At the r2SCAN level, intermetallic Zr2MnPt9 (P4/mmm, #123) shows a bulk modulus of 234 GPa.
At the PBEsol level, CoPt5 (P4/mmm) shows a bulk modulus of 276 GPa.
At the LDA level, magnesium tin bromide (MgSn2Br6) (C2/m, #12) shows a bulk modulus of 30 GPa.
According to PET-OMat-S (machine-learned potential), Co2Rh3Pt2 (C2/m) has a bulk modulus of 160 GPa.
According to PBEsol, intermetallic TaPt (Pmma, #51) has a bulk modulus of 269 GPa.
Experimentally, CdSe (P63mc) has a bulk modulus of 55 GPa. At the LDA level, cadmium selenide (CdSe) (P6_3/mmc, #194) shows a bulk modulus of 62 GPa.
At the r2SCAN level, intermetallic Ir7Co (Fm-3m, #225) shows a bulk modulus of 350 GPa.
According to MACE-MPA-0 (machine-learned potential), intermetallic ZrPt6Al (P4/mmm, #123) has a bulk modulus of 235 GPa.
At the MACE-MPA-0 (machine-learned potential) level, intermetallic Hf4AuCu2Ga (R-3m, #166) shows a bulk modulus of 123 GPa.
According to PBEsol, LaHO2 (P21/m) has a bulk modulus of 92 GPa.
When VO2 (monoclinic M1, P21/c) is measured, the bulk modulus is 194 GPa (single crystal, 300 K, single-crystal XRD equation of state). At the PBEsol level, vanadium oxide (VO2) (Fm-3m, #225) shows a bulk modulus of 285 GPa.
According to PBEsol, intermetallic Rh6PdPt (Cmmm, #65) has a bulk modulus of 284 GPa.